Calculated properties

At the r2SCAN level, Hf2ZrSiO8 [R3m] (on the lattice of Hf2ZrTiO8) shows an average electron effective mass of 1.42 m_e.
According to LDA, Tl2SnSe3 [P-1, no. 2] has an average electron effective mass of 0.25 m_e.
At the r2SCAN level, YSi2TaO8 [I-4m2] shows an average electron effective mass of 2.16 m_e.
According to PBEsol, Ge5Si9 [R3m, no. 160] has an average electron effective mass of 0.27 m_e.
At the PBEsol+D3(BJ) level, BiAlO3 [R3m, no. 160] (at 2.5 GPa) shows an average electron effective mass of 0.29 m_e.
At the PBEsol level, Li2TaNbO6 [R3, no. 146] (+1.5% (11-20) biaxial strain) shows an average electron effective mass of 1.01 m_e.
According to PBEsol, BiAlSe3 [R3c, no. 161] has an average electron effective mass of 0.97 m_e.
According to AM05, Sn3In2O6 [I4/mmm, no. 139] (same cell size and shape as Pb3In2O6) (remark: doubtful: the gap is so narrow that the bands may be inverted) has an average electron effective mass of 0.33 m_e.
According to revPBE, In2Al3BN6 [P3m1, no. 156] (remark: doubtful: the gap is so narrow that the bands may be inverted) has an average electron effective mass of 0.18 m_e.
According to PW91, BaCaHfTiO6 [I-4, no. 82] has an average electron effective mass of 1.84 m_e.
According to PBEsol, Ga2ScAlN4 [R3m, no. 160] has an average electron effective mass of 0.38 m_e.
At the PBE+D4 level, CdZn7Te8 [R3m, no. 160] (-1% (0001) biaxial strain) shows an average electron effective mass of 0.08 m_e.
According to r2SCAN+rVV10, Ge2HfSnO6 [P4/mmm, no. 123] has an average electron effective mass of 0.30 m_e.
According to PBE, NaLaHfTiO6 [F-43m] (remark: doubtful) has an average electron effective mass of 0.67 m_e.
At the SCAN level, LaScB2Te6 [R-3, no. 148] (remark: doubtful) shows an average electron effective mass of 0.78 m_e.
At the PBEsol level, zirconium disulphide (ZrS2) [Pca21, no. 29] (uniaxial strain ∥ [100]: +0.75%) shows an average electron effective mass of 0.76 m_e.
At the revTPSS level, KSn4P3O12 [R3c, no. 161] (+1.2% (0001) biaxial strain) (remark: doubtful: the result may have an error that comes from the set-up or the analysis) shows an average electron effective mass of 1.40 m_e.
According to PBEsol, PbCd2F6 [I4/mmm, no. 139] has an average electron effective mass of 0.43 m_e.
According to r2SCAN, BaMoS4 [I41/a, no. 88] (uniaxial strain ∥ [001]: -1%) has an average electron effective mass of 1.23 m_e.
According to RPBE, TiSiC2 [P63mc, no. 186] has an average electron effective mass of 0.38 m_e.
According to PBE, TiSiO4 [Cmmm] has an average electron effective mass of 0.83 m_e.
At the GFN1-xTB (tight binding) level, 10H-carborundum [P3m1, no. 156] (uniaxial strain ∥ [1-100]: -1%) shows an average electron effective mass of 0.60 m_e. In the lab, unstrained SiC (α, P63mc) shows an electron mass of 0.6 m_e (averaged effective mass).
At the GFN1-xTB (tight binding) level, karrooite (magnesium dititanate) [Cmcm, no. 63] (+1% (100) biaxial strain) (remark: doubtful) shows an average electron effective mass of 2.25 m_e.
At the r2SCAN+rVV10 level, Mo2SSe3 [P-3m1, no. 164] (-0.75% (0001) biaxial strain) shows an average electron effective mass of 0.60 m_e.
At the PBE level, Cs2NaPb3I9 [P-3m1] shows an average electron effective mass of 0.19 m_e.
At the LDA level, Mg4Zn3O7 [R-3m, no. 166] (uniaxial strain ∥ [0001]: +0.75%) shows an average electron effective mass of 0.28 m_e.
At the RPBE level, K2Zn3P2Br2 [Ima2, no. 46] shows an average electron effective mass of 0.29 m_e.
According to r2SCAN, Cr4S3Se3 [R3, no. 146] (remark: doubtful) has an average electron effective mass of 0.39 m_e.
According to LDA, beta-bismuth(I) iodide has an average electron effective mass of 0.12 m_e. In experiments on it, the electron mass is 0.15 m_e (2.6e+18 carriers per cm³, in the basal plane, Shubnikov-de Haas cyclotron mass).
At the PBE level, chalcopyrite silver aluminum ditelluride ((001) plane strained biaxially by +1.6%, remaining dimensions unchanged) shows an average electron effective mass of 0.10 m_e.
According to PBEsol, 2H-AuAlO2 [P63/mmc, no. 194] (+0.5% (0001) biaxial strain) has an average electron effective mass of 0.54 m_e.
At the optB88-vdW level, Mg2CdO3 [Immm, no. 71] (-1.5% (001) biaxial strain) shows an average electron effective mass of 0.26 m_e.